norsethite BaMgC2O6 [R-3m]; DFT (PBEsol); volume per atom 12.1 Å³ per atom; vs experiment: volume 12.21 Å³/atom (diffraction)
Cd2Zn2Te3Se [Fmm2]; MACE-MPA-0+D3(BJ) (machine-learned potential); transverse acoustic velocity vT in polycrystalline form 1.668 km s⁻¹; Debye characteristic temperature from elastic data 179.6 K